First-principles data

Compound; Space group; Case; Theory; Remark; Result; measured
Ga3Np; No. 123; -; HSE06; not the ground state; "density of electronic states g(E) within roughly 0.4 eV on either side of the Fermi level 0.623 states/eV per atom; largest single-site spin moment (m_max) 3.341 μB"; Ga3Np (Pm-3m): ordered moment = 1.56 μB (polycrystal, for Np, 237Np Mössbauer hyperfine field)
Sc2IrCo; P4/mmm; P4/mmm order with 33% unlike pairs; PBEsol; -; "density of electronic states g(E) within roughly 0.4 eV on either side of the Fermi level 0.391 states/eV per atom; spin polarization near the Fermi level 10.40 %; largest single-site spin moment (m_max) 0.402 μB; E_rel (reference: P4/mmm ordering, 67% unlike pairs) 2.012 meV per atom"; -
InNiSr; No. 62; -; LDA; -; density of electronic states g(E) within roughly 0.4 eV on either side of the Fermi level 0.665 states/eV per atom; -
As4Ga7N3; No. 160; -; LDA; -; density of electronic states g(E) within roughly 0.4 eV on either side of the Fermi level 0.076 states/eV per atom; -
Ga4HgInSe8; No. 111; (001)-plane biaxial strain: +1%, cell clamped out of plane; WC; -; density of electronic states g(E) within roughly 0.4 eV on either side of the Fermi level 0.250 states/eV per atom; -
Hf4N6NbTi; No. 156; -; r2SCAN; -; density of electronic states g(E) within roughly 0.4 eV on either side of the Fermi level 0.323 states/eV per atom; -
AsS5Sc3Y3; No. 8; -; LDA; -; density of electronic states g(E) within roughly 0.4 eV on either side of the Fermi level 0.467 states/eV per atom; -
CoAuInSb; P-1; -; PBEsol; -; "density of electronic states g(E) within roughly 0.4 eV on either side of the Fermi level 0.594 states/eV per atom; energy relative to the ordered Pmn21 structure 5.039 meV per atom"; -
Ag2Au8NbTi; No. 123; -; PBEsol; -; "density of electronic states g(E) within roughly 0.4 eV on either side of the Fermi level 0.541 states/eV per atom; spin polarization near the Fermi level -0.86 %"; -
MnPd9Ta2; No. 139; ε_[100] = -1.2%, uniaxial; r2SCAN; not the ground state; "density of electronic states g(E) within roughly 0.4 eV on either side of the Fermi level 0.482 states/eV per atom; spin polarization near the Fermi level 6.96 %; largest single-site spin moment (m_max) 4.419 μB; energy difference ΔE with respect to the unstrained lattice 1.819 meV per atom; uniaxial stress (tension positive) -3.274 GPa"; -
Ba2SrCu3As3; R32; +1% uniaxial strain along [11-20]; r2SCAN+D3(BJ)-ATM; -; "density of electronic states g(E) within roughly 0.4 eV on either side of the Fermi level 0.214 states/eV per atom; energy difference ΔE with respect to the unstrained lattice 0.820 meV per atom; uniaxial stress (tension positive) 1.149 GPa"; -
BiCu2SbSr2; No. 115; in the Ca2Cu2BiSb lattice; r2SCAN; -; "density of electronic states g(E) within roughly 0.4 eV on either side of the Fermi level 0.052 states/eV per atom; Voigt–Reuss–Hill shear modulus 35.35 GPa; E_Hill 92.48 GPa; elastic stiffness constant C11 125.1 GPa; elastic stiffness constant C12 77.58 GPa; elastic stiffness constant C13 38.11 GPa"; -
AgCa2; No. 62; -; PBEsol; -; "density of electronic states g(E) within roughly 0.4 eV on either side of the Fermi level 0.802 states/eV per atom; energy relative to the I4/mcm phase 19.63 meV per atom"; -
Fe3N; No. 182; +−+− spin arrangement; vdW-DF2; -; "density of electronic states g(E) within roughly 0.4 eV on either side of the Fermi level 1.428 states/eV per atom; largest single-site spin moment (m_max) 1.919 μB; energy relative to the FM-initialized state 144.5 meV per Fe atom"; Fe3N (P6322): ordered moment = 2 μB (powder, for Fe, SQUID magnetometry)
Hf3O2Sn; No. 12; -; HSEsol; -; density of electronic states g(E) within roughly 0.4 eV on either side of the Fermi level 0.275 states/eV per atom; -
Au3Pd4V; No. 69; (001) biaxial strain, ε = -3%; PBEsol; -; "density of electronic states g(E) within roughly 0.4 eV on either side of the Fermi level 0.778 states/eV per atom; largest single-site spin moment (m_max) 1.280 μB; average in-plane normal stress (+ tensile, − compressive) -6.723 GPa"; -
Cr3Mn4Mo4Si4W; No. 215; -; PBEsol; -; density of electronic states g(E) within roughly 0.4 eV on either side of the Fermi level 0.933 states/eV per atom; -
CHf2N; No. 129; -; r2SCAN-L; -; "density of electronic states g(E) within roughly 0.4 eV on either side of the Fermi level 0.181 states/eV per atom; energy relative to the ordered Pmm2 structure 11.45 meV per atom"; -
B8HfNb4Ta; No. 12; -; rMS-RPBEl; -; density of electronic states g(E) within roughly 0.4 eV on either side of the Fermi level 0.247 states/eV per atom; -
HfIrMnRh; No. 111; in the HfMnRhFe lattice; PBEsol; -; "density of electronic states g(E) within roughly 0.4 eV on either side of the Fermi level 0.554 states/eV per atom; spin polarization near the Fermi level -7.65 %; largest single-site spin moment (m_max) 3.617 μB"; -
HfTi3CN2; P1; -; vdW-DF; -; density of electronic states g(E) within roughly 0.4 eV on either side of the Fermi level 0.370 states/eV per atom; -
Co2Si3Ti3; No. 63; -; r2SCAN; -; density of electronic states g(E) within roughly 0.4 eV on either side of the Fermi level 0.736 states/eV per atom; -
V2W2S7Te; P3m1; on the lattice of Nb2W2S7Te; revTPSS; -; "density of electronic states g(E) within roughly 0.4 eV on either side of the Fermi level 0.262 states/eV per atom; spin polarization near the Fermi level -31.11 %; largest single-site spin moment (m_max) 0.849 μB"; -
Cr3Hf2N6Nb; No. 156; external pressure of 5 GPa; PBEsol; -; "density of electronic states g(E) within roughly 0.4 eV on either side of the Fermi level 0.414 states/eV per atom; spin polarization near the Fermi level 16.75 %; largest single-site spin moment (m_max) 2.351 μB"; -
O9Pb3RuTiZr; No. 38; (100) biaxial strain, ε = -1.2%; WC; -; "density of electronic states g(E) within roughly 0.4 eV on either side of the Fermi level 0.213 states/eV per atom; spin polarization near the Fermi level -35.35 %; largest single-site spin moment (m_max) 1.274 μB"; -
Ir4La2NOSi4; No. 123; -; HSE06; -; density of electronic states g(E) within roughly 0.4 eV on either side of the Fermi level 0.248 states/eV per atom; -
Au3InSb2; No. 63; ε_[100] = -1%, uniaxial; WC; -; density of electronic states g(E) within roughly 0.4 eV on either side of the Fermi level 0.378 states/eV per atom; -
CoFe5Zn2; No. 55; -; r2SCAN; -; "density of electronic states g(E) within roughly 0.4 eV on either side of the Fermi level 0.519 states/eV per atom; largest single-site spin moment (m_max) 2.728 μB"; -
Co3Al5; Cmmm; -; r2SCAN; -; density of electronic states g(E) within roughly 0.4 eV on either side of the Fermi level 0.457 states/eV per atom; -
ZrWSn2S8; C2/m; -; r2SCAN; -; density of electronic states g(E) within roughly 0.4 eV on either side of the Fermi level 0.355 states/eV per atom; -
Pt3O8; R-3; +2% biaxial strain in the (0001) plane, other dimensions held; LDA; -; "density of electronic states g(E) within roughly 0.4 eV on either side of the Fermi level 0.644 states/eV per atom; energy difference ΔE with respect to the unstrained lattice 9.673 meV per atom; average in-plane normal stress (+ tensile, − compressive) 6.566 GPa"; -
C12H16Cl2AuN4O2; No. 2; external pressure of 8 GPa; optB88-vdW; doubtful: the average over energy may be far from the value at the Fermi level itself, and can even change the other way; density of electronic states g(E) within roughly 0.4 eV on either side of the Fermi level 0.072 states/eV per atom; -